Relaxed structures from a DFT study of 2H-MoS2 (P63/mmc) with Ge on 2.08% of the S sites (7.7×10²⁰ cm⁻³); bulk layered crystal, periodic array of neutral dopants, at the undoped r2SCAN+rVV10 lattice

They can include metastable forms, forms that only their symmetry keeps from distorting, and reference structures, such as a clean host or a free molecule. Many lattices were held, and may come from another functional.

A doped cell (1 Ge, 24 Mo and 47 S atoms), relaxed in r2SCAN+rVV10 on the undoped crystal's lattice:
72
Lattice="0 10.9923 0 -9.5196 5.4962 0 0 0 12.4361" pbc="T T T"
S -3.172 3.659 1.578
S 0 3.664 1.573
S -7.929 6.406 1.573
S -4.762 6.408 1.576
S -1.586 6.406 1.576
S -6.348 9.155 1.578
S -3.172 9.158 1.576
S 0 9.158 1.578
S -7.934 11.902 1.576
S -4.758 11.904 1.576
S -1.59 11.902 1.573
S -6.347 14.654 1.576
Mo 0 1.828 3.122
Mo -4.759 4.576 3.136
Mo -1.585 4.574 3.14
Mo -6.348 7.324 3.14
Mo -3.173 7.324 3.133
Mo 0 7.325 3.136
Mo -7.934 10.07 3.14
Mo -4.76 10.072 3.136
Mo -1.586 10.074 3.14
Mo -6.346 12.82 3.133
Mo -3.171 12.82 3.14
Mo -7.934 15.57 3.14
S -1.571 0.921 4.697
S 0 3.641 4.697
S -3.173 3.66 4.693
S -7.949 6.417 4.698
S -4.758 6.408 4.69
S -1.587 6.41 4.69
S -6.346 9.156 4.693
S -3.174 9.155 4.69
S 0 9.156 4.693
S -7.932 11.906 4.69
S -4.761 11.904 4.69
S -6.345 14.651 4.69
S -1.603 4.604 7.738
Ge -9.516 7.33 7.655
S -6.313 7.336 7.738
S -1.592 10.048 7.738
S -7.909 10.1 7.738
S -3.2 12.832 7.737
S -7.92 15.545 7.738
S -4.77 4.589 7.753
S -3.169 7.33 7.754
S -4.742 10.086 7.753
S -9.516 12.81 7.753
S -6.343 12.825 7.754
Mo -3.183 3.673 9.294
Mo -7.874 6.382 9.279
Mo -4.75 6.422 9.311
Mo -1.592 6.415 9.312
Mo -9.516 9.224 9.279
Mo -6.329 9.169 9.294
Mo -3.166 9.153 9.312
Mo -7.92 11.911 9.312
Mo -4.763 11.917 9.312
Mo -1.637 11.878 9.278
Mo -9.516 14.643 9.294
Mo -6.346 14.648 9.312
S -9.516 7.329 10.767
S -3.179 1.848 10.861
S -4.759 4.583 10.864
S -1.6 4.582 10.861
S -6.333 7.344 10.861
S -3.169 7.33 10.874
S -7.912 10.078 10.861
S -4.754 10.079 10.865
S -1.575 10.063 10.861
S -9.516 12.823 10.865
S -6.343 12.826 10.874
S -7.937 15.558 10.861
